PBEsol+DMFT run on TiWAu in P-3m1 finished: largest lasting moment of a d shell in the paramagnet = 0.235 μB, largest instantaneous moment of a d shell = 1.628 μB, mass enhancement of the quasiparticles = 1.156
r2SCAN+D3(BJ)-ATM run on monoclinic SrNb2O6 in C2/m finished: computed band gap = 4.12 eV; vs experimental value: SrNb2O6 (P21/c): band gap 4.18 eV (powder, UV-vis diffuse reflectance absorption edge)